## CdZnP2S6 in C2, -1% biaxial strain in the (001) plane
HSE06@PBE results
computed bandgap energy: 3.14 eV

## InAlPSb in P3m1, ε$_{biax}$ = -1% in the (10-10) plane
DFT (PBE) results
unit-cell parameter c: 7.064 angstrom
calculated density: 4.428 g/cm³
mean nearest-neighbour distance: 2.569 angstrom
shortest bond length from P to its first coordination sphere: 2.518 angstrom
longest P bond length in the first coordination shell: 2.568 angstrom
perpendicular strain ε$_{⊥}$ along the (10-10) normal: 0.782 %

## TiCrN$_{2}$ in P3m1
DFT (PBE) results
V/N: 11.5 Å^3/atom

## Mn$_{2}$CoAuGe$_{2}$ in P-6m2
DFT (PBEsol) results
remark: not the ground state
formation enthalpy: 0.07 eV/atom

## InGa4P3As2 in R3m, +2% uniaxial strain along [0001]
PET-OMAD-S (machine-learned potential) results
strain-induced change in total energy: 3.424 meV atom⁻¹
uniaxial stress (tension positive): 2.448 GPa

## La$_{2}$BiInO$_{6}$ in P-6m2
MACE-MPA-0 (machine-learned potential) results
remark: without LO-TO splitting
highest phonon wavenumber at q = 0 (without LO–TO splitting): 590 cm-1

## In2S3, sheet
DFT (PBE) results
min. optical phonon freq. at Γ (imag. as negative): -103.7 cm-1

## Li5ClBr4 in I4/mmm
DFT (PBE) results
formation enthalpy: -1.66 eV/atom

## MgZn$_{3}$O$_{4}$ in P3m1
DFT (PBEsol) results
effective mass of electrons: 0.20 mₑ

## HfSiC$_{2}$ in P-4m2
DFT (PBE) results
V/N: 13.2 Å^3/atom

## Bi$_{2}$AlN$_{3}$ in P-3m1, P = 3 GPa
SevenNet-l3i5 (machine-learned potential) results
V/N: 13.5 Å^3/atom

## WMo$_{3}$S$_{8}$ in P-6m2, under uniaxial strain of +1.5% in the [11-20] direction
GFN1-xTB (tight binding) results
harmonic mean of the directional hole effective masses: 1.001 mₑ

## Li$_{2}$V$_{3}$WO$_{8}$ in C2/c
r2SCAN meta-GGA results
highest spin magnetic moment among all atomic sites: 1.860 μ_B

## GeSiO$_{4}$ in C2
DFT-LDA results
computed bandgap energy: 4.01 eV

## strontium stannate in R-3m, same cell size and shape as SrTiO$_{3}$
DFT (PBEsol) results
min. optical phonon freq. at Γ (imag. as negative): 131.6 cm-1
relative permittivity ε$_{r}$ (electronic contribution, averaged over directions): 3.958
long-wavelength refractive index n$_{∞}$ averaged over polarisation directions: 1.989
optical birefringence (extraordinary minus ordinary): 0.000

## tantalum phosphide in P6$_{3}$mc
PET-MAD-S 1.6 (machine-learned potential) results
remark: doubtful: it relaxed to a cell whose proportions differ from the given one's by over 8%
V/N: 18.7 Å^3/atom

## Na$_{3}$Ta$_{2}$NbO$_{9}$ in P-3m1
SevenNet-l3i5 (machine-learned potential) results
c$_{44}$: 138.2 GPa

## demicheleite-(Br) (bismuth sulfobromide), ε$_{biax}$ = -4.5% in the (100) plane
HSE06@PBE results
computed lowest direct bandgap: 2.700 eV
experimental value: BiSBr (Pnma): smallest direct gap 2.03 eV (film, photothermal deflection spectroscopy)

## macedonite (lead titanate), ε$_{biax}$ = +1% in the (001) plane
GW (G0W0@PBE) results
computed bandgap energy: 3.37 eV

## Ag$_{3}$In$_{4}$ in Amm2
MS2 results
computed bandgap energy: 0.00 eV

## bismuth sulfide, ultrathin sheet
HSE06@PBE results
electron affinity χ: 5.18 eV

## NiAs-type MoN in P63/mmc, -0.8% biaxial strain in the (11-20) plane
DFT (PBE) results
density of states within about 0.2 eV of the Fermi energy: 0.453 states/eV per atom
mean carrier speed at the Fermi energy: 7.096 10⁵ m/s

## LaBi3Fe4O12 in Pm
PBE+U results
highest spin magnetic moment among all atomic sites: 4.220 μ_B

## ZnSnO3 in C2/m, +0.75% shear strain between [100] and [010]
rigid-ion Morse (force field) results
strain-induced change in total energy: 0.150 meV atom⁻¹
shear stress: 0.519 GPa

## CdZnS2 in Cm, +1.8% shear strain between [100] and [010]
PET-OMat-S (machine-learned potential) results
strain-induced change in total energy: 0.494 meV atom⁻¹
shear stress: 0.379 GPa

## GeSi$_{3}$C$_{4}$ in Pmm2
DFT (PBEsol) results
calculated density: 3.941 g/cm³
mean nearest-neighbour distance: 1.898 angstrom
unit cell dimension a: 3.126 angstrom
cell length b: 6.253 angstrom
unit-cell parameter c: 4.417 angstrom
⟨d$_{NN}$⟩ (Ge site, 4-fold coordination): 1.971 angstrom

## SnMgO$_{2}$ in P4mm
optB88-vdW results
computed bandgap energy: 1.52 eV

## LaSc$_{2}$AlO$_{6}$ in Pmn2$_{1}$
MACE-MPA-0 (machine-learned potential) results
remark: without LO-TO splitting
highest phonon wavenumber at q = 0 (without LO–TO splitting): 670 cm-1

## SiGe2C in P-4m2, +1.5% uniaxial strain along [100], other dimensions held
GFN1-xTB (tight binding) results
min. optical phonon freq. at Γ (imag. as negative): 86.46 cm-1

## SnZnTe$_{2}$ in P6$_{3}$mc
PET-OMat-S (machine-learned potential) results
formation enthalpy: -0.27 eV/atom

## CsFeTlF$_{6}$ in Imma
PBE+U results
V/N: 19.3 Å^3/atom

## antiferrodistortive strontium titanate, ε$_{biax}$ = -2% in the (001) plane
DFT (PBE) results
remark: doubtful
effective mass of electrons: 0.68 mₑ
experimental value: unstrained SrTiO3 (I4/mcm): electron mass 1.5 m_e (single crystal, quantum oscillations)